| Crystal | Symmetry | System | Theory | Remark | Formation enthalpy [eV/atom] | measured |
|---|---|---|---|---|---|---|
| UNi5Si3 | P4/mmm, tetragonal | - | r²SCAN | doubtful | -0.5 | - |
| Sr4InSi3 | Pmm2, orthorhombic | - | PBEsol | - | -0.5 | - |
| CdZn3SnO6 | R3m | - | SevenNet-0 (machine-learned potential) | - | -1.3 | - |
| GeIrF6 | P3, trigonal | - | MS-B86bl | doubtful: it includes the strain energy of another functional's geometry | -1.5 | - |
| Zn2Y | Fd-3m, cubic | - | SCAN | doubtful: it includes the strain energy of another functional's geometry | -0.4 | Zn2Y (Imma): formation enthalpy -143.8 kJ/mol (powder, 298 K, zinc vapour pressure by dew point) |
| AgNCO | P-1 | - | SevenNet-l3i5 (machine-learned potential) | doubtful: it includes the strain energy of another functional's geometry | 0.3 | - |
| GdSb2O4Cl | P4/mmm | - | r²SCAN | - | -2.2 | - |
| Ni3Cu2Co2 | C2/m, monoclinic | - | LDA | doubtful: it includes the strain energy of another functional's geometry | 0.1 | - |
| CuAg3C4N4S4 | P1, triclinic | - | PET-OMAD-S (machine-learned potential) | - | 0.3 | - |
| BiNbO4 | I4_1/amd, tetragonal | - | PBEsol | doubtful: two programs disagree under PBEsol | -2.1 | - |
| HfPt3Se5Te3 | P3m1, trigonal | - | r²SCAN+rVV10 | - | -0.6 | - |
| HfNi6As | P4/mmm, tetragonal | - | r²SCAN-L | doubtful: it includes the strain energy of another functional's geometry | -0.3 | - |
| W3ReO12 | Cm | - | PBEsol | - | -2.1 | - |
| Pd4NiCuSn2 | Pmmm | - | PBEsol | - | -0.4 | - |
| HfTa4MoSi4 | P4/m | - | r²SCAN | - | -0.6 | - |
| TaAg | Pm-3m, cubic | - | RPA@r²SCAN | - | 0.6 | - |
| PdCuSn6 | R-3, rhombohedral | - | optPBE-vdW | doubtful: it includes the strain energy of another functional's geometry | 0.0 | - |
| WTi8 | I4/mmm | - | r²SCAN | - | 0.1 | - |
| C14H14Cl2N2OHg | P-1, triclinic | - | r²SCAN+D3(BJ) | - | -0.2 | - |
| Li3CrO8 | I-42m, tetragonal | - | PBEsol | - | -1.2 | - |
| Fe8GaGe2 | Immm, orthorhombic | - | r²SCAN | - | 0.0 | - |
| Pd2Ga3 | P6_3/mmc, hexagonal | - | optB88-vdW | doubtful: it includes the strain energy of another functional's geometry | -0.4 | - |
| TiAuIn2 | P4/mmm, tetragonal | - | r²SCAN | - | -0.3 | - |
| Ni3AuCu2Bi2 | Amm2, orthorhombic | - | optPBE-vdW | doubtful: it includes the strain energy of another functional's geometry | 0.2 | - |
| Cd2Si2PAs3 | Cm, monoclinic | P1 order with 50% unlike pairs | LAK | doubtful: it includes the strain energy of another functional's geometry | -0.1 | - |
| Zr2ScRh3 | Immm, orthorhombic | - | RPA@r²SCAN | - | -0.8 | - |
| CuHg2InSe4 | Cm | - | PET-OMAD-S (machine-learned potential) | - | -0.3 | - |
| Ni8Bi2P | Immm | - | PET-OMat-S (machine-learned potential) | - | 0.0 | - |
| MgIrLi2 | F-43m, cubic | - | PET-MAD-S 1.6 (machine-learned potential) | - | -0.2 | - |
| TiOsFeAl | F-43m, cubic | - | r²SCAN | - | -0.5 | - |
| Lu2Co3NiSi4 | Ibam, orthorhombic | Ibam order with 25% unlike pairs | PBEsol | - | -0.9 | - |
| BiAs7O12 | P1 | - | r²SCAN+D3(BJ) | - | -1.3 | - |